compound & symmetry & case & functional & result & measured \\
\hline
lutetium tantalate (LuTaO4) & Cmmm & - & PBE & lowest q = 0 optical phonon frequency ν_opt (minus sign if imaginary) -93.44 cm⁻¹; average electronic part of the relative permittivity 4.791; static refractive index n(0) averaged over directions 2.189 & LuTaO4 (M'-type fergusonite, P2/a, P2/c): electronic permittivity 4.18 (ceramic, 300 K, infrared reflectivity fit) \\
YPb2TaO6 & Amm2 & +4.5% strain along [010], no Poisson relaxation & PBE & directionally averaged hole effective mass (harmonic mean) 0.832 m_0; energy difference ΔE with respect to the unstrained lattice 12.15 meV per atom; applied uniaxial stress (σ > 0 for tension) 5.093 GPa & - \\
Sn2GeSe6 & P-31m & under biaxial strain of +2.4% in the (0001) plane, other dimensions fixed & rev-vdW-DF2 & energy difference ΔE with respect to the unstrained lattice 10.95 meV per atom; average in-plane stress (σ_xx + σ_yy)/2 (tensile > 0) 2.840 GPa & - \\
CuAu-ordered GaAlN2 & - & - & r2SCAN+rVV10 & G_VRH 120.8 GPa; Hill Young's modulus E_H 303.3 GPa; C11 409.0 GPa; C12 51.95 GPa; C13 160.6 GPa & - \\
CuCdS2 & P-4m2 & - & RPBE & electronic density of states near the Fermi level (within about 0.2 eV) 0.866 states/eV per atom; mean Fermi velocity ⟨v_F⟩ 2.674 10⁵ m/s & - \\
yttrium scandate (YScO3) & R-3c & lattice fixed to that of BiScO3 & HSE06 & calculated direct band gap 5.182 eV & - \\
Mg3SSe2 & Imm2 & - & PBE & ΔE_f -1.30 eV/atom & - \\
HfSiCSn & P3m1 & lattice fixed to that of GeSiCSn & rVV10 & avg. NN distance r_NN 2.286 Å; Hf-site bond distance averaged over the first neighbor shell 2.802 Å & - \\